Q: What does r2SCAN+U give for Cu2NiSiO5 (C2/c, #15)?
A: The volume is 11 Å³/atom.

Task: estimate the r2SCAN+rVV10 result for BeSnSb2 (I-42d).
Answer: density 5.54 g/cm³, energy above competing phases -18 meV/atom and cohesive energy 3.26 eV/atom

Q: What does r2SCAN meta-GGA give for ZnBe3Te4 (P-43m, #215)?
A: The shear modulus is 37 GPa and the Young's modulus is 90 GPa.

When CaSi2O5 (P-1) is measured, the formation enthalpy is -2483 kJ/mol (by high-temperature oxide melt calorimetry).
Q: What does r2SCAN meta-GGA give for CaSi2O5 (P-1, #2)?
A: The formation energy is -3.1 eV/atom.

Q: What does r2SCAN meta-GGA give for Al5Sb3Te3 (Pmm2)?
A: The shear modulus is 23 GPa and the Young's modulus is 57 GPa.

Task: estimate the the RPA on formation and cohesion (on r2SCAN's orbitals) result for Ti2SiN (P63/mmc) (remark: from hcp Ti).
Answer: formation energy by the RPA -1.197 eV per atom

Q: What does r2SCAN meta-GGA give for the Fe3Pd8 (31-2) surface (C2/m, #12)?
A: The surface energy is 1.6 J/m2.

Q: What does r2SCAN meta-GGA give for Mo2Mn3Si (P63/mmc, #194)?
A: The largest atomic moment is 2.46 μB, the magnetisation is 0.00 T, the size of the spin polarisation at Fermi level is 0.00 % and the lead of parallel spins over the best other order is -52 meV per magnetic atom.

In experiments on SiO2 (P3221), the volume is 12.56 Å³/atom (diffraction).
Task: estimate the r2SCAN+rVV10 result for alpha-quartz SiO2 (P3221).
Answer: volume 12 Å³/atom

Task: estimate the r2SCAN meta-GGA result for Mn3Pd5 (Cmmm, #65).
Answer: magnetisation μ0M in r2SCAN 0.41 T and self-consistent bound on the energy product in r2SCAN 33 kJ/m³

Q: What does r2SCAN+DMFT at 600 K with a fixed double counting give for Fe7Ni5 (P4/mmm, #123) (double counting: fixed, bands: r2scan, kelvin: 600)?
A: The magnetic ions' share of the states at the poorer edge of the gap by DMFT, taken as 0 if there is no gap or a wide band sets it is 0.00 %.

Task: estimate the r2SCAN meta-GGA result for YTiSi (F-43m, #216).
Answer: bulk modulus 76 GPa

Q: What does HSE06 hybrid DFT give for CuSbS (Pnma, #62)?
A: The volume is 23 Å³/atom.

Task: estimate the r2SCAN meta-GGA result for the CsLi2(OH)3 (010) surface (Cmcm, #63).
Answer: ionization potential 4.4 eV

When MnSb (P63/mmc) is measured, the density is 6.9 g/cm³ (hexagonal, 298 K).
Q: What does r2SCAN meta-GGA give for NiAs-type MnSb (P63/mmc, #194)?
A: The density is 6.77 g/cm³, the energy above competing phases is -36 meV/atom, the cohesive energy is 3.11 eV/atom and the states at Fermi level is 0.41 per eV per atom.

Q: What does r2SCAN meta-GGA give for Mn2Co3Si (Cmmm, #65)?
A: The volume is 11 Å³/atom.

Q: What does r2SCAN meta-GGA give for the Ag3PS4 (001) surface (I-42m, #121) (remark: may be polar)?
A: The surface energy is 0.8 J/m2.

As measured, GaN (F-43m) has a density of 6.095 g/cm³ (zincblende). As measured, GaN (P63mc) has a cohesive energy of 205.6 kcal/mol (atomization energy per formula unit).
Task: estimate the r2SCAN meta-GGA result for zinc-blende GaN.
Answer: density 6.11 g/cm³, energy above competing phases 7 meV/atom and cohesive energy 4.46 eV/atom

When CuCl (F-43m) is measured, the volume is 19.90 Å³/atom (diffraction).
Task: estimate the r2SCAN meta-GGA result for γ-CuCl.
Answer: volume 19 Å³/atom

Task: estimate the derived from the RPA on the spins' coupling (on r2SCAN+U's orbitals) result for MnTaOF5·4H2O (P21, #4) (remark: too small to rank the orders).
Answer: lead of the best antiparallel order over parallel spins by the RPA 0.4 meV per magnetic atom

Task: estimate the r2SCAN meta-GGA result for Na4SnO3 (Cc, #9).
Answer: magnetic moment 0.0 μB/atom

Task: estimate the r2SCAN meta-GGA result for AlSI (Pca21, #29).
Answer: bulk modulus 11 GPa

Task: estimate the HSE06, with r2SCAN's spin-orbit correction result for Cd2ZnS3 (Imm2, #44).
Answer: computed band gap in the cell 2.36 eV

Task: estimate the r2SCAN meta-GGA result for the FeSb2O6 (110) surface (P42/mnm, #136).
Answer: surface energy 0.8 J/m2

Task: estimate the r2SCAN meta-GGA result for Nb2InC MAX phase.
Answer: volume 16 Å³/atom

Task: estimate the r2SCAN meta-GGA result for ErMnAl (Imma, #74) (remark: 4f moments left out).
Answer: largest atomic moment 3.72 μB, magnetisation 0.00 T, size of the spin polarisation at Fermi level 0.00 % and lead of parallel spins over the best other order -60 meV per magnetic atom

Q: What does r2SCAN meta-GGA give for the half-Heusler LiInSn (110) surface?
A: The work function is 4.3 eV.

Task: estimate the r2SCAN meta-GGA result for AgAl5S8 (F-43m).
Answer: magnetic moment 0.0 μB/atom

Task: estimate the r2SCAN meta-GGA result for the (100) surface of FeSi-type RuSi (P213).
Answer: work function 4.6 eV

Q: What does r2SCAN meta-GGA give for Ti2ZnB2 (Cmmm, #65)?
A: The formation energy is -0.8 eV/atom.

Q: What does r2SCAN meta-GGA give for Sc3Fe8Al (P3m1)?
A: The bulk modulus is 117 GPa.

Q: What does r2SCAN meta-GGA give for NaMg4As3 (P4/mmm, #123)?
A: The formation energy is -0.7 eV/atom.